First-principles data

revTPSS run on TaFe2 (P63/mmc) finished: cell parameter a = 4.724 angstrom, c-axis length = 7.792 angstrom; vs experiment: a = 4.81, c = 7.86 Å (C14)
OFR2 run on A15 IrV₃ finished: cell parameter a = 4.739 angstrom; vs experiment: a = 4.79 Å (A15)
SCAN run on demicheleite-(Cl) (BiSCl) (Pnma, No. 62) finished: cell parameter a = 7.843 angstrom, lattice parameter b = 3.995 angstrom, c-axis length = 10.092 angstrom; vs experiment: a = 7.751, b = 3.995, c = 9.992 Å (diffraction, on the paper's own axes)
rVV10 run on calomel (HgCl) finished: cell parameter a = 4.462 angstrom, c-axis length = 11.172 angstrom; vs experiment: a = 4.485, c = 10.955 Å (303 K, X-ray powder diffraction)
r2SCAN+D3 run on Pt₂Er Laves phase finished: cell parameter a = 7.564 angstrom; vs experiment: a = 7.575 Å (diffraction)
RPBE run on SrAl2O4 (P21) finished: cell parameter a = 5.258 angstrom, lattice parameter b = 9.027 angstrom, c-axis length = 8.654 angstrom, β = 93.52 degrees; vs experiment: a = 8.444, b = 8.822, c = 5.16 Å (298 K, powder diffraction, on the paper's own axes)
AM05 run on IrBaO₃ (Pm3̄m, No. 221) finished: cell parameter a = 4.005 angstrom; vs experiment: a = 4.101 Å (diffraction)
r2SCAN+D4 run on CdI2-type MgI₂ finished: cell parameter a = 4.165 angstrom, c-axis length = 6.973 angstrom; vs experiment: a = 4.14 Å (CdI2 type)
vdW-DF-cx run on Ru2TiGe (Fm-3m) finished: cell parameter a = 6.021 angstrom; vs experiment: a = 6.034 Å (polycrystal, 300 K, powder X-ray diffraction)
rev-vdW-DF2 run on antifluorite K₂Te finished: cell parameter a = 8.128 angstrom; vs experiment: a = 8.15 Å (fluorite, X-ray diffraction)
r²SCAN run on M'-TaYO₄ (P2/c, No. 13) finished: cell parameter a = 5.115 angstrom, lattice parameter b = 5.459 angstrom, c-axis length = 5.305 angstrom, β = 96.46 degrees; vs experiment: a = 5.109, c = 5.296 Å (powder, synchrotron X-ray diffraction, on the paper's own axes)
DFT-LDA run on AlB2-type MnB₂ (P6/mmm, No. 191) finished: cell parameter a = 2.959 angstrom, c-axis length = 2.839 angstrom; vs experiment: a = 3.007, c = 3.037 Å (AlB2 type)
vdW-DF2 run on CsCuZrS3 (Cmcm) finished: cell parameter a = 3.905 angstrom, lattice parameter b = 15.748 angstrom, c-axis length = 10.140 angstrom; vs experiment: a = 3.781 Å (single crystal, 293 K, single-crystal X-ray diffraction, on the paper's own axes)
vdW-DF3-opt2 run on K₂CaC₂O₆ (R3̄m, No. 166) finished: cell parameter a = 5.385 angstrom, c-axis length = 17.773 angstrom; vs experiment: a = 5.38, c = 18.12 Å (X-ray diffraction)
HSE run on NaGe3P3 (Pmc21) finished: cell parameter a = 3.624 angstrom, lattice parameter b = 8.465 angstrom, c-axis length = 10.459 angstrom; vs experiment: a = 3.628, b = 8.407, c = 10.332 Å (93 K, diffraction, on the paper's own axes)
vdW-DF3-opt2 run on V6O13 (C2/m) finished: cell parameter a = 11.867 angstrom, lattice parameter b = 3.665 angstrom, c-axis length = 10.101 angstrom, β = 100.75 degrees; vs experiment: a = 11.922, b = 3.68, c = 10.138 Å (on the paper's own axes)
optB88-vdW run on 1T-TiSe2 (P-3m1) finished: cell parameter a = 3.551 angstrom, c-axis length = 6.083 angstrom; vs experiment: a = 3.54, c = 5.99 Å (CdI2 type (C6))
vdW-DF3-opt2 run on hydroxyl topaz (Al₂SiO₆H₂) (Pnma, No. 62) finished: cell parameter a = 9.004 angstrom, lattice parameter b = 8.560 angstrom, c-axis length = 4.678 angstrom
revPBE run on perovskite MnTbO₃ finished: cell parameter a = 6.009 angstrom, lattice parameter b = 7.409 angstrom, c-axis length = 5.344 angstrom; vs experiment: a = 5.831, b = 7.403, c = 5.297 Å (diffraction, on the paper's own axes)
vdW-DF2 run on Nd4InSbS9 (P43212) finished: cell parameter a = 10.491 angstrom, c-axis length = 28.809 angstrom; vs experiment: a = 10.072, c = 27.829 Å (293 K, diffraction)
RPBE run on anatase TiO₂ finished: cell parameter a = 3.824 angstrom, c-axis length = 9.803 angstrom; vs experiment: a = 3.784, c = 9.515 Å (anatase)
rVV10 run on tetragonal Pb₃O₄ finished: cell parameter a = 8.942 angstrom, c-axis length = 6.810 angstrom; vs experiment: a = 8.815, c = 6.563 Å (tetragonal)
r2SCAN+D3 run on SnCsI₃ (Pnma, No. 62) (remark: it relaxed far from the starting structure) finished: cell parameter a = 8.826 angstrom, lattice parameter b = 12.352 angstrom, c-axis length = 8.452 angstrom; vs experiment: a = 10.35, b = 4.763, c = 17.684 Å (300 K, X-ray diffraction, on the paper's own axes)
vdW-DF-cx run on FeB-type TiB finished: cell parameter a = 6.078 angstrom, lattice parameter b = 3.043 angstrom, c-axis length = 4.534 angstrom; vs experiment: a = 6.12, b = 3.06, c = 4.56 Å (diffraction, on the paper's own axes)